{"compound": "cubic Be₃ZnTe₄", "space_group": "P4̄3m, #215", "method": "r2SCAN", "average volume per atom [Å^3/atom]": 24.1}
{"compound": "YSc3O6", "space_group": "Ia-3", "method": "PBE0", "computed minimum direct energy gap [eV]": 6.24, "theoretical density [g/cc]": 4.23, "energy above the lowest-energy combination of other phases [meV atom⁻¹]": 33}
{"compound": "Dy4GeSe3", "space_group": "I4/mmm", "method": "r2SCAN", "elongation of the equilibrium morphology": 1.05, "Wulff shape flatness": 1, "surface energy weighted by Wulff facet area fractions [J m⁻²]": 0.69, "E_f of a 5 nm nanoparticle [eV/atom]": -1.736, "equilibrium morphology sphericity": 0.81, "{001} Wulff area fraction [%]": 32}
{"compound": "orthorhombic InRb₃Sb₂", "space_group": "Ibam, #72", "method": "HSE06", "computed band gap E_g [eV]": 1.22}
{"compound": "orthorhombic HgSc₄S₂(011) surface", "space_group": "Cmcm, #63", "method": "r²SCAN+rVV10", "E_surf [J m⁻²]": 1.38}
{"compound": "CrF3", "space_group": "R-3c", "method": "r²SCAN+U", "shear modulus G [GPa]": 47, "elastic modulus (E) [GPa]": 105}
{"compound": "trigonal TaTiN(0001) surface", "space_group": "P3m1, #156", "method": "r2SCAN", "E_surf [J m⁻²]": 3.03}
{"compound": "tetragonal HgAu₂Mg₃", "space_group": "P4/mmm, #123", "method": "r2SCAN", "bulk modulus B [GPa]": 76}
{"compound": "Ga2Se3", "space_group": "R-3m", "method": "r²SCAN+D4", "exfoliation energy (E_exf) [meV/Å^2]": 17.6, "exfoliation energy E_exf (dispersion term omitted) [meV/Å^2]": 3.74}
{"compound": "Ag2InTe3", "space_group": "Cc", "system": "(22-1) surface", "method": "r²SCAN+rVV10", "E_surf [J m⁻²]": 0.41}
{"compound": "tetragonal ZnLi₂SiS₄", "space_group": "I4̄, #82", "method": "r2SCAN", "shear modulus G [GPa]": 24, "elastic modulus (E) [GPa]": 61}
{"compound": "CaF2-type NiSi₂", "method": "r2SCAN", "rms Fermi velocity [10⁵ m/s]": 7.34, "plasma energy along the a direction [eV]": 5.46, "plasma frequency along the b axis [eV]": 5.46, "plasma frequency ω_p along c [eV]": 5.46}
{"compound": "cubic Y₃LaO₆", "space_group": "Ia3̄, #206", "method": "PBEsol", "shear modulus G [GPa]": 58, "elastic modulus (E) [GPa]": 153}
{"compound": "Fe5Ir", "space_group": "Cmmm", "system": "(010) surface", "method": "r2SCAN", "E_surf [J m⁻²]": 2.57}
{"compound": "monoclinic Ca₅Si₂N₆", "space_group": "C2/c, #15", "method": "r²SCAN+rVV10", "net magnetization [μ_B/atom]": 0.00}
{"compound": "monoclinic RuCa₁₆Si₇O₃₂", "space_group": "Cm, #8", "method": "r2SCAN", "theoretical density [g/cc]": 3.10, "energy above the lowest-energy combination of other phases [meV atom⁻¹]": 31, "cohesion energy [eV/atom]": 6.10}
{"compound": "triclinic Hg₈MoAs₇P₈", "space_group": "P1, #1", "method": "r2SCAN", "shear modulus G [GPa]": 10, "elastic modulus (E) [GPa]": 25}
{"compound": "cubic In₂Ge₂O₇", "space_group": "Fd3̄m, #227", "method": "HSE06", "remark": "or more", "minimum same-k energy spacing from the lowest conduction band to the next near the conduction band minimum in HSE06 [eV]": 3}
{"compound": "monoclinic Zn₃Au₉Ca₂", "space_group": "C2/c, #15", "method": "r2SCAN", "formation energy from the elements [eV/atom]": -0.49}
{"compound": "TiP-type HfAs", "method": "r2SCAN", "surface energy of the most stable facet and termination [J m⁻²]": 1.07, "Φ (lowest-energy face, lowest-energy termination) [eV]": 4.88}
{"compound": "orthorhombic GeS2", "space_group": "Fdd2", "measured": "volume 24.82 Å³/atom (diffraction)", "method": "r²SCAN+rVV10", "average volume per atom [Å^3/atom]": 25.3}
{"compound": "Cu2HgGeSe2S2", "space_group": "C2", "system": "(100) surface", "method": "r2SCAN", "remark": "on (100), next to Cu and S", "r2SCAN H₂(g) dissociative chemisorption barrier [eV]": 1.494, "adsorption energy ΔE_ads of H₂ dissociated into neighboring fragments, calculated with r2SCAN [eV]": 1.45, "r2SCAN transition-state energy for H₂ dissociation [eV]": 1.49}
{"compound": "hexagonal Al₃Ag₂Ba", "space_group": "P6/mmm, #191", "method": "r2SCAN", "theoretical density [g/cc]": 5.57, "energy above the lowest-energy combination of other phases [meV atom⁻¹]": 32, "electronic DOS g(E_F) [per eV per atom]": 0.32}
{"compound": "Cu2CdSnSe2S2", "space_group": "C2", "method": "the study of doping limits (r²SCAN+rVV10, against HSE06's band edges)", "upper limit of the Fermi level under n-type doping, measured down from the CBM [eV]": 0.233, "Fermi-level limit for hole doping, measured upward from the top of the valence band [eV]": 0.08}